Calculated properties

compound & symmetry & experiment & functional & cell volume per atom [Å³/atom] \\
\hline
tetragonal Li$_{4}$NiSi$_{2}$Zn & P-4m2 & - & PBE & 13 \\
PdSbSe & P213 & volume 21.02 Å³/atom (diffraction) & r2SCAN & 22 \\
KNaMgGeO4 & Pc & - & r2SCAN & 14 \\
orthorhombic BaIF (barium fluoroiodide) & Pnma & BaIF (P4/nmm): volume 28.74 Å³/atom (diffraction) & r2SCAN & 32 \\